crystal  symmetry  system  theory  volume [Å³ per atom]  measured
rutile titanium dioxide  P4<sub>2</sub>/mnm  -  GGA-PBE  10.7  volume 10.41 Å³/atom (diffraction)
Ir<sub>4</sub>Cd  R-3m  +1.5% biaxial strain in the (0001) plane  vdW-DF  16.3  -
MoNb<sub>2</sub>N<sub>3</sub>  P-3m1  -  GGA-PBE  10.5  -
RbOs2O6  Fd-3m  -  PET-OMat-S (machine-learned potential)  15.0  volume 14.34 Å³/atom (2 K, diffraction)
Ga4PAsSb2  I-4  -  MACE-MPA-0 (machine-learned potential)  25.6  -
InAlO3  P63/mmc  -0.5% biaxial strain in the (0001) plane  PET-MAD-S 1.6 (machine-learned potential)  10.8  -
cubic strontium titanate  Pm-3m  +1% biaxial strain in the (001) plane  GGA-PBE  12.4  unstrained SrTiO3 (Pm-3m): volume 11.91 Å³/atom (diffraction)
SiSn  F-43m  -  GGA-PBEsol  27.0  -
cuprite cuprous oxide  -  -1.2% biaxial strain in the (001) plane  r²SCAN  12.8  unstrained Cu2O (Pn-3m): volume 12.96 Å³/atom (diffraction)
strontium stannate  Imma  -  rigid-ion Morse (force field)  13.4  SrSnO3 (Pnma): volume 13.07 Å³/atom (diffraction)
ordered In<sub>0.25</sub>Al<sub>0.75</sub>Sb  Amm2  -  PET-OMat-S+D3(BJ) (machine-learned potential)  30.5  -
HfV2N3  I4/mmm  -  GGA-PBEsol  9.7  -
ScGaAl2O6  R3  +0.5% uniaxial strain along [0001]  MACE-MPA-0 (machine-learned potential)  9.7  -
Cs<sub>2</sub>SnClI<sub>5</sub>  I4mm  -  PW91  42.8  -
Au<sub>3</sub>Zn  Pm-3m  -  GGA-PBEsol  16.3  Au3Zn (Cmce): volume 16.26 Å³/atom (diffraction)
FeNiB<sub>2</sub>  P2/c  -  GGA-PBEsol  7.7  -
CdScAlO<sub>4</sub>  R3m  -  MACE-MPA-0+D3(BJ) (machine-learned potential)  12.4  -
ordered Ga<sub>0.5</sub>Al<sub>0.5</sub>P  P-4m2  +0.8% uniaxial strain along [100]  r2SCAN+D3(BJ)  20.4  -
Ag<sub>3</sub>In<sub>3</sub>BiSb  Pm  -  PET-MAD-S 1.6 (machine-learned potential)  24.6  -
ordered Hf<sub>0.5</sub>Zr<sub>0.5</sub>N  P-6m2  -  DFT-LDA  11.4  -
HfAgTeSe  R3m  at 8 GPa  DFT-LDA  20.4  -
GeSiO4  Fmmm  -  SevenNet-0 (machine-learned potential)  19.7  -
Pt2Si3  P63/mmc  +0.8% biaxial strain in the (0001) plane  GGA-PBE  16.4  -
ZrVSe<sub>4</sub>  Pc  -  MACE-MPA-0 (machine-learned potential)  21.7  -
ZrSiO4  P4/mmm  -  GGA-PBE  9.9  ZrSiO4 (I41/amd): volume 10.90 Å³/atom (diffraction)
ordered CaTe<sub>0.5</sub>Se<sub>0.5</sub>  P4/mmm  -  PBE+D3(BJ)  28.4  -
ordered GaSe<sub>0.5</sub>S<sub>0.5</sub>  P6<sub>3</sub>mc  -1% biaxial strain in the (0001) plane  PET-MAD-S 1.6+D3(BJ) (machine-learned potential)  22.5  -
GaAl<sub>5</sub>As<sub>6</sub>  Pmm2  +1% uniaxial strain along [010]  GFN1-xTB (tight binding)  22.1  -
ordered Cd<sub>0.4</sub>Zn<sub>0.6</sub>S<sub>0.6</sub>Se<sub>0.4</sub>  R3m  -1.5% uniaxial strain along [0001]  DFT-LDA  22.1  -
rock-salt titanium carbide  Fm-3m  -  GGA-PBE  10.2  volume 10.13 Å³/atom (diffraction)
HfNbAlC  P-3m1  -  r²SCAN  15.5  -
InCd<sub>3</sub>  Pm-3m  -  GGA-PBE  23.8  -